[GGA-PBEsol] SnGe5Si5C (space group Cm): heat of formation = 0.26 eV/atom
[r²SCAN] CsTlZn2Sb2 (space group P-3m1), (11-20) surface, 11.3 Å film: valence band maximum below the vacuum level = 3.73 eV
[HISS] Zr4GeSi (space group P4/mcc): calculated electronic band gap = 0.00 eV
[GGA-PBEsol] GaAl7N8 (space group Amm2): calculated max. energy gap near E_F = 2.921 eV, calculated E_gap (HOMO-LUMO) = 2.921 eV
[r²SCAN] Ti2RhPtGa2 (space group P-6m2): heat of formation = -0.84 eV/atom
[HSE] Co2Zr2TiGe4 (space group Cm): calculated electronic band gap = 0.00 eV
[r²SCAN] RuCo2Ni2Al5 (space group Amm2), (010) slab, 6.0 Å thick film: magnetic moment = 0.21 μB/atom
[r²SCAN] Nb5GaSn2 (space group C2/c), (010) surface, 10.6 Å film: mean NN distance = 2.697 Å, slab thickness between the outermost nuclei = 9.163 Å, shortest nearest-neighbor distance = 2.577 Å
[r²SCAN] B5PAs3Sb (space group R3m), neutral antisite B on the As sublattice (B(As)) (site 3 of 3), 40-atom host supercell: average outward breathing displacement of the defect's nearest neighbours = -0.232 Å, max. displacement of host atoms = 0.239 Å
[HSE] MnZnFe4O8 (space group F-43m), neutral O vacancy (V(O)) (next to 3 Fe and 1 Zn), 28-atom host supercell: electronic DOS in a window of about ±0.4 eV centered on the Fermi energy = 0.000 states/eV per atom, cell spin magnetic moment = 18 Bohr magnetons, highest spin moment of any atom = 4.065 Bohr magnetons
[HSE] TaNbFe2B2 (space group Amm2), neutral Ta vacancy (V(Ta)), relative to the pure elements, supercell of 30 atoms (remark: doubtful: it includes the strain energy of another functional's geometry): E_f = 4.22 eV
[GGA-PBEsol] Tl2Cu2HfSe4 (space group C2/m), neutral Se vacancy (V(Se)) (4-fold site), relative to the pure elements, supercell of 27 atoms: E_f = 2.25 eV
[MACE-MPA-0 (machine-learned potential)] η-Ti3Cu3O, C at the O position (C(O)), 1 of 4 replaced: energy of substitution = 3.74 eV
[r2SCAN+rVV10] CNAS (Ca3Al3Si2NbO14), Pb at the Al position (Pb(Al)), 1 of 6 replaced: cell spin magnetic moment = 1 Bohr magnetons, highest spin moment of any atom = 0.181 Bohr magnetons
[GGA-PBEsol] Ti5CrN6 (space group C2/m), (010) slab, 8.9 Å thick film (remark: not the ground state): electronic DOS in a window of about ±0.2 eV centered on the Fermi energy = 0.482 states/eV per atom, spin polarization around the Fermi energy = 21.54 %, highest spin moment of any atom = 1.639 Bohr magnetons
[MS0] B4PAsSb2 (space group I-42m), neutral antisite Sb on the As sublattice (Sb(As)), relative to the pure elements, supercell of 32 atoms (remark: doubtful: it includes the strain energy of another functional's geometry): E_f = 0.78 eV
[BLYP] La2AgCu (space group Pmn21), (100) slab, 4.7 Å thick film: work function Φ = 1.99 eV
[PBEsol+DMFT] Rh4InSe8 (space group F-43m), I substituting for Se (3-fold site), 12.5% I: max. long-lived d moment (PM state) = 0.025 Bohr magnetons, highest instantaneous on-site magnetic moment of the d electrons = 1.179 Bohr magnetons
[r²SCAN] Nb4VGe3 (space group I4/mcm): electronic DOS in a window of about ±0.4 eV centered on the Fermi energy = 0.555 states/eV per atom
[r2SCAN+D3(BJ)-ATM] RbKAuP (space group Amm2), Si at the P position (Si(P)) (4-fold site), 1 of 8 replaced: cell spin magnetic moment = 1 Bohr magnetons, highest spin moment of any atom = 0.192 Bohr magnetons
[PET-OMat-S (machine-learned potential)] Pd3CuIn2 (space group P4/mmm): Hill shear modulus = 20.73 GPa, VRH-averaged elastic modulus E = 58.92 GPa, elastic constant C11 = 129.0 GPa, elastic constant C12 = 127.1 GPa, elastic constant C13 = 110.5 GPa, elastic constant C33 = 169.1 GPa
[rVV10] TiSn3S5Se3 (space group Pm): calculated E_gap (HOMO-LUMO) = 0.000 eV
[GGA-PBEsol] CuZnOS (space group P3m1), (11-20) slab, 5.0 Å thick film: work function Φ = 5.62 eV
[r2SCAN+rVV10] WSTe, free-standing 2D crystal (remark: doubtful): E_vac − E_CBM = 4.56 eV
[SevenNet-l3i5 (machine-learned potential)] Hf4TiC2N3 (space group Immm) (remark: without LO-TO splitting): highest-frequency Γ mode without LO–TO splitting = 561 cm⁻¹
[r2SCAN+rVV10] CuZn3Ga (space group Cmcm), (110) surface, 8.1 Å film: work function Φ = 4.37 eV
[GGA-PBEsol] CeCoGeH, slab model of the (100) surface, ≈10 Å thick, Ce → La substitution at the outermost Ce sites: electronic DOS in a window of about ±0.2 eV centered on the Fermi energy = 0.691 states/eV per atom
[LDA] CsRbHgSn (space group Amm2), neutral antisite Cs on the Rb sublattice (Cs(Rb)), 32-atom host supercell: calculated E_gap (HOMO-LUMO) = 0.197 eV
[GGA-PBEsol] L10 CoPt (space group P4/mmm): length of lattice vector a = 2.656 Å, c-axis lattice parameter = 3.670 Å [expt.: a = 2.691, c = 3.684 Å (diffraction)]
[optB88-vdW] calcium iridate (space group R-3), (0001) slab, 14.5 Å thick film: electronic DOS in a window of about ±0.2 eV centered on the Fermi energy = 0.550 states/eV per atom, spin polarization around the Fermi energy = -58.03 %, highest spin moment of any atom = 0.630 Bohr magnetons
[r²SCAN] CrAl3 (space group P63/mmc), (0001) slab, 9.1 Å thick film (remark: doubtful): surface energy σ = 1.11 J m⁻²
[LDA] CdHgZnS3 (space group P1), Ga at the Zn position (Ga(Zn)), 1 of 4 replaced (remark: doubtful: it includes the strain energy of another functional's geometry): energy of substitution = 0.74 eV